First-principles data

According to MS0, the palladium telluride Pd3Te8 in R-3 (pressure: 2 GPa) has a theoretical bandgap of 0.00 eV. According to TM, MgGeZn2O4 in I-42m (remark: doubtful: it includes the strain energy of another functional's geometry) has a formation energy of -1.52 eV/atom. According to SevenNet-l3i5 (machine-learned potential), Cs4NiPtSe4 in Cm has a bulk modulus B0 of 19 GPa. At the HSE06 level, MgZn6S6Se in R3m shows a theoretical minimum direct band gap of 2.752 eV. At the GGA-PBEsol level, ordered LaP0.8Sb0.2 in C2/m (under biaxial strain of -0.5% in the (001) plane) shows an a of 14.18 angstrom, a unit cell dimension b of 4.255 angstrom, a lattice parameter c of 10.59 angstrom, a D_calc of 5.621 g/cm^3, a mean nearest-neighbour (NN) spacing of 2.975 angstrom and a shortest center-to-vertex distance in the Sb coordination polyhedron of 3.139 angstrom. At the PET-OMAD-S (machine-learned potential) level, PtPdLiGa intermetallic in P4mm shows a formation energy of -0.62 eV/atom. According to HSE06, VTi3C2P2 in P-3m1 (+3.6% uniaxial deformation along [0001]) has a theoretical bandgap of 0.00 eV. According to r²SCAN, the silver zinc fluoride Ag2Zn2F7 in C2/m (remark: doubtful: it includes the strain energy of another functional's geometry) has a formation energy of -1.89 eV/atom. According to SCAN+rVV10, MgZrPt4Ga2 intermetallic in Amm2 (under biaxial strain of +1% in the (001) plane) has a DOS within ~0.2 eV of EF of 0.332 states/eV per atom. At the r²SCAN level, ReHfSe4 in Cmmm shows a D_calc of 7.970 g/cm^3, a mean nearest-neighbour (NN) spacing of 2.533 angstrom, an a of 8.703 angstrom, a unit cell dimension b of 8.727 angstrom, a lattice parameter c of 3.734 angstrom and a mean bond length between the Hf site and its 6 nearest neighbours of 2.630 angstrom. At the LDA level, BiCN2F in Cmcm (remark: doubtful: it includes the strain energy of another functional's geometry) shows a formation energy of -0.65 eV/atom. At the GGA-PBEsol level, Au2Ba4SbP in P2/m shows a D_calc of 6.261 g/cm^3, a mean nearest-neighbour (NN) spacing of 3.262 angstrom, an a of 7.509 angstrom, a unit cell dimension b of 4.905 angstrom, a lattice parameter c of 8.526 angstrom and an angle between the a and c axes of the conventional cell of 112.2 °. In experiments on SrMnBi2 (I4/mmm), the volume is 30.32 Å³/atom (diffraction). At the r2SCAN+rVV10 level, SrMnBi2 intermetallic in I-4m2 shows a volume of 29.8 Å^3/atom. According to TPSS, the hafnium oxide HfO3 in Cmcm has a median optical transition energy of 9.559 eV. At the HSE06 level, InAl3Sb3As in P3m1 shows a volume of 29.0 Å^3/atom. Measurements on Nb2O4 (I41/a) find a formation enthalpy of -387.8 kcal/mol (298 K). At the HSE06 level, niobium dioxide in Fm-3m (remark: doubtful: a missing or small moment may come from starting with too little spin, or none) shows a formation energy of -2.30 eV/atom.